Q: What does SevenNet-0 (machine-learned potential) give for W2GaC [P63/mmc] (on the lattice of Cr2GaC)?
A: The bulk modulus K is 669 GPa.

Task: estimate the SOGGA result for Ti6C3N [C2].
Answer: mean density of states in a window of roughly ±0.2 eV centred on E_F 0.487 states/eV per atom

Q: What does PET-OMAD-S (machine-learned potential) give for hexagonal As2 Au1 Ba2 Li1 [P6̄m2]?
A: The softest optical mode frequency at q = 0 (negative if unstable) is 58.25 cm^-1.

Q: What does PBEsol give for orthorhombic Fe1 Pd1 [Pmma]?
A: The bulk modulus K is 192 GPa.

Task: estimate the PBEsol result for monoclinic Ca1 Hg2 Mg1 S7 Zn3 [Cm] (P = 1 GPa).
Answer: calculated electronic band gap 1.34 eV

Q: What does PET-OMat-S (machine-learned potential) give for trigonal Al1 As1 N1 Sb1 [P3m1]?
A: The V/N is 21.4 Å³ per atom.

Q: What does r²SCAN+SOC give for tetragonal Gd1 H1 S1 [P4/nmm] (P = 6 GPa)?
A: The largest atomic spin magnetic moment is 6.734 μ_B and the largest magnitude of the atomic orbital moment μ_L is 0.006 μ_B.

Q: What does LDA give for cubic Cu1 F6 K1 Na1 Rb1 [F4̄3m]?
A: The magnetization M is 0.20 μB per atom.

Q: What does HSE06 give for monoclinic Ga1 K3 P2 [C2/c]?
A: The calculated lowest direct bandgap is 2.129 eV.

Q: What does PBEsol give for H-type La₂Si₂O₇ (+1.5% axial strain along [010] at fixed cross-section)?
A: The static dielectric constant ε_0 is 15.6.

Q: What does r2SCAN give for hexagonal Cu1 Pd5 [P6̄2m]?
A: The C33 is 264.7 GPa, the C44 is 34.96 GPa, the Poisson's ratio (Voigt–Reuss–Hill average) is 0.399, the aggregate compressional wave velocity V_P is 4.499 km s⁻¹, the transverse acoustic velocity v_T in polycrystalline form is 1.848 km s⁻¹ and the Debye temperature derived from elastic moduli is 255.4 K.

Q: What does TM give for trigonal Mo2 S1 Se9 Sn3 [P3m1]?
A: The mean density of states in a window of roughly ±0.4 eV centred on E_F is 0.357 states/eV per atom.

Task: estimate the r2SCAN result for Fe5CoRh2 [P4/mmm] (remark: doubtful: it includes the strain energy of another functional's geometry).
Answer: energy relative to the ordered I4/mmm structure -5.863 meV per atom

Q: What does PBEsol give for rhombohedral Ag1 Co1 Ni5 [R3m] (in the CoAgCu₅ lattice)?
A: The mean density of states in a window of roughly ±0.2 eV centred on E_F is 1.436 states/eV per atom, the spin polarization near the Fermi level is -74.71 % and the largest atomic spin magnetic moment is 1.805 μ_B.

Task: estimate the DD-r²SCANH result for C8H6BrN3O2 [P-1].
Answer: calculated lowest direct bandgap 5.533 eV

Q: What does r2SCAN give for monoclinic Ag2 Ba1 F8 Ir1 [P2/m]?
A: The V/N is 15.4 Å³ per atom.

Task: estimate the r2SCAN result for trigonal C6 Cr1 Nb2 Ta3 [P3m1] (ε_[11̄00] = -3%, uniaxial).
Answer: magnetization M 0.18 μB per atom

Q: What does PBEsol give for tetragonal Ge1 La1 Mn1 [P4/nmm] (ε_[001] = -2%, uniaxial)?
A: The mean density of states in a window of roughly ±0.2 eV centred on E_F is 0.863 states/eV per atom, the spin polarization near the Fermi level is -72.41 %, the largest atomic spin magnetic moment is 1.939 μ_B, the magnetocrystalline anisotropy energy (positive for an easy axis) is 0.229 meV per atom, the magneto-crystalline anisotropy energy (MAE) per volume (positive values favour an easy axis) is 1.810 MJ/m³ and the orbital contribution to the magnetic moment of the most magnetic element is 0.016 μ_B.
Experiment gives unstrained Ge1 La1 Mn1 (P4/nmm) an ordered moment of 2.41 μB (for Mn, 280 K, neutron powder diffraction).

Task: estimate the r2SCAN result for cubic F6 Ti1 Y1 [Fm3̄m] ((110)-plane biaxial strain: +1%) (remark: doubtful: the cells may be in different spin or electronic states, so their differences needn't come from the stated change).
Answer: V/N 17.9 Å³ per atom

Task: estimate the BLYP result for trigonal Al1 Sb1 Sn1 [P3̄m1].
Answer: V/N 34.9 Å³ per atom

Q: What does OFR2 give for Pd10InHgSe2 [I4/mmm] (+2% biaxial strain in the (001) plane, other dimensions held)?
A: The mean density of states in a window of roughly ±0.4 eV centred on E_F is 0.404 states/eV per atom.

Task: estimate the HSEsol result for trigonal Ag1 Al4 Cu2 Ir1 [P3m1].
Answer: calculated electronic band gap 0.00 eV

Task: estimate the PBEsol result for rhombohedral B2 Ba2 Mn1 O6 [R3̄m] (remark: not the ground state).
Answer: a-axis length 5.383 angstrom, lattice parameter c 16.52 angstrom, crystallographic density D_x 5.376 g/cc and average nearest-neighbor distance ⟨d_NN⟩ 1.707 angstrom

Q: What does HSE12 give for rhombohedral Hf1 Pt1 Se6 Sn1 [R3] (P = 2 GPa)?
A: The calculated lowest direct bandgap is 2.022 eV.

Task: estimate the HSE06+BSE result for orthorhombic Li2 O1 [Pnma].
Answer: E_b^exc of the direct-exciton ground state 1.292 eV, E_opt (first bright exciton) 6.191 eV, E_onset (α = 10 μm⁻¹) 5.966 eV, R at 589 nm 8.385 % and index of refraction at 589 nm 1.815
Experimentally, Li2 O1 (Fm-3m) has a refractive index of 1.644 (at 589 nm, handbook value).

Q: What does PBEsol give for B2 AgSc ((001)-plane biaxial strain: +1%)?
A: The mean density of states in a window of roughly ±0.2 eV centred on E_F is 0.866 states/eV per atom, the avg. Fermi velocity v_F is 4.299 10⁵ m/s, the strain energy is 0.529 meV per atom and the average in-plane stress (tensile positive) is 0.715 GPa.

Q: What does rev-vdW-DF2 give for orthorhombic C1 N6 O1 [Pnma] (P = 2 GPa)?
A: The E_onset (α = 10 μm⁻¹) is 3.499 eV, the R at 589 nm is 14.20 %, the index of refraction at 589 nm is 2.209, the extinction coefficient κ (λ = 589 nm) is 0.000, the index of refraction at 193 nm is 1.394 and the extinction coefficient κ (λ = 193 nm) is 1.734.

Task: estimate the HSE06 result for orthorhombic Pb3 S1 Se1 Sn1 Te2 [Pmm2].
Answer: V/N 30.8 Å³ per atom

Q: What does HSE06 give for rhombohedral Mg2 S2 Te3 Zn3 [R3m] (-3% axial strain along [11̄00] at fixed cross-section)?
A: The calculated electronic band gap is 1.55 eV.

Task: estimate the B1WC result for monoclinic O4 Si1 Ti1 [P2₁].
Answer: calculated lowest direct bandgap 5.253 eV

Q: What does PBEsol give for rhombohedral Al6 As5 Sb1 [R3] (remark: without LO-TO splitting)?
A: The ω_max(Γ) is 355 cm^-1.

Q: What does PBEsol give for orthorhombic Na2 Se3 Si1 [Cmc2₁]?
A: The calculated lowest direct bandgap is 2.323 eV.